compound	space group	theory	result	lab value
orthorhombic K2AuP	Cmcm	r2SCAN+rVV10	mean atomic volume 27 A^3/atom	volume = 27.90 Å³/atom (diffraction)
LiMg2Ga	Fm-3m	phonons alone in r2SCAN, at 300 K	mean free path of conduction electrons at room temperature with the r2SCAN meta-GGA 10.8 nm	-
hexagonal CsTaS3	P63mc	r2SCAN	theoretical smallest valence-to-conduction band separation at the same k-point 0.66 eV	-
KCoTiO4	P21/m	r2SCAN+rVV10	mean atomic volume 13 A^3/atom	-
cubic Li2MgGa	F-43m	PBEsol	line resistivity at 8 nm linewidth and 300 K (square cross-section) 23.0 uOhm cm; phonon-limited mass resistivity at room temperature 24.1 μΩ cm g/cm³	-
rhombohedral Cu3NbSe3S	R3m	HSE06	theoretical energy band gap 2.2 eV	-
tetragonal LaRuGeSi2	I4mm	r2SCAN	density 6.55 g/cm³; decomposition energy (negative if stable) 43 meV atom⁻¹; cohesive energy per atom 5.40 eV atom⁻¹; DOS(E_F) 0.38 per eV per atom	-
monoclinic CaBN	C2/m	r2SCAN	ΔE_f -1.0 eV atom⁻¹	-